Computed values

B3 BeTe, [001] axis strained uniaxially by +1.5% | DFT-PBEsol | mean atomic volume 22.2 Å³/atom
Rb3TeH in Pm-3m | DFT-r2SCAN | mean atomic volume 35.3 Å³/atom
ordered W0.75Mo0.25Ta2 in Immm | DFT-HSE06 | mean atomic volume 17.1 Å³/atom
Mg2SnGeSe6 in R3 | HSE12s | mean atomic volume 23.2 Å³/atom
Nb4AlSiC2 in P-6m2 | MACE-MPA-0 (machine-learned potential) | mean atomic volume 14.4 Å³/atom
Al4N3P in Pm, biaxially strained by +1.5% in the (001) plane | HISS | mean atomic volume 12.5 Å³/atom
SnPtS2Te2 in P2/m | rVV10 (remark: doubtful: it relaxed to a cell whose proportions differ from the given one's by over 8%) | mean atomic volume 26.0 Å³/atom
chalcopyrite CuInS2 in I-42d, at 3 GPa | DFT-PBEsol | mean atomic volume 20.0 Å³/atom; vs expt.: CuInS2 (I-42d) at ambient pressure: volume = 21.22 Å³/atom (diffraction)